an optimally tuned hybrid (PBE-based) run on indium vanadate-III finished: optimally tuned α_SR = 21.4 %, spread Ω of the Wannier function used in the optimal tuning = 1.06 Å²
r²SCAN+rVV10 run on rutile germania (space group #136) finished: atomic volume = 9.2 Å3/atom; vs experiment: volume 9.23 Å³/atom (diffraction)
r²SCAN+rVV10 run on Dy2CF2 (space group #129) finished: shear modulus = 66 GPa, Young modulus = 167 GPa
r2SCAN run on (0001) Mg5Ti3O8 surface (space group #187) (remark: may be polar) finished: surface formation energy = 2.06 J m-2
r2SCAN run on Ni7Cu4Al (space group #47) (remark: the magnetic order is undecided) finished: max. atomic moment = 0.44 μ_B, magnetisation μ_0M = 0.21 T, absolute spin polarisation at the Fermi level = 46 %, min(E_non-FM) − E_FM = 2 meV per magnetic atom
r2SCAN run on Mn2As2O7 (space group C2) finished: max. atomic moment = 4.20 μ_B, magnetisation μ_0M = 0.00 T, min(E_non-FM) − E_FM = -12 meV per magnetic atom
r2SCAN run on WCo3Ni2 (space group #189) finished: formation energy per atom = 0.04 eV atom⁻¹
r2SCAN run on HfTaN3 (space group R-3), (01-12) surface finished: VBM depth below vacuum = 4.96 eV
r2SCAN run on lanthanum tantalate (space group #60) finished: computed lowest direct bandgap = 5.06 eV
r²SCAN+rVV10 run on Sr2Nb2O7 (space group P41212) finished: magnetic moment per atom = 0.00 μ_B/atom
r²SCAN+rVV10 run on Sb4Te3Se6 (space group #164) finished: magnetic moment per atom = 0.00 μ_B/atom
r²SCAN+rVV10 run on InW3Re3S8 (space group #146) finished: compression modulus = 69 GPa
r2SCAN run on CeBiHf6Si8O32 (space group #82) finished: formation energy per atom = -3.17 eV atom⁻¹
r2SCAN run on CuMgWMoO8 (space group #2) finished: computed VBM–CBM gap = 0.86 eV
r2SCAN run on Zn3BeAl8O16 (space group #122), H in an interstitial position finished: interstitial hydrogen binding energy = -3.08 eV, ΔV on adding one H atom = 3.1 Å^3, change in the cell's net magnetic moment due to a single hydrogen interstitial = 1 μ_B
HSE06 run on KYHfTiO6 (space group #14) finished: computed lowest direct bandgap = 4.58 eV
r2SCAN run on ZrNbGe (space group #129) finished: magnetic moment per atom = 0.00 μ_B/atom
r2SCAN run on Nb3VO4 (space group #223) finished: max. atomic moment = 1.34 μ_B, magnetisation μ_0M = 0.17 T, absolute spin polarisation at the Fermi level = 54 %, min(E_non-FM) − E_FM = 18 meV per magnetic atom
r2SCAN run on (01-18) CaAl3 surface (space group #166) finished: vacuum work function = 3.81 eV
r2SCAN run on CaCoPt4AuSn (space group #123) finished: computed VBM–CBM gap = 0.00 eV
HSE06 run on Ba3SrIn4O10 (space group P42/mmc) finished: computed lowest direct bandgap = 1.54 eV
r2SCAN run on LuY9Co8Al6 (space group #6) finished: atomic volume = 19.5 Å3/atom
r2SCAN run on Ba2Zr7O16 (space group #148) finished: formation energy per atom = -3.66 eV atom⁻¹
r2SCAN run on Ta2FeNiGe2 (space group #11) finished: atomic volume = 14.2 Å3/atom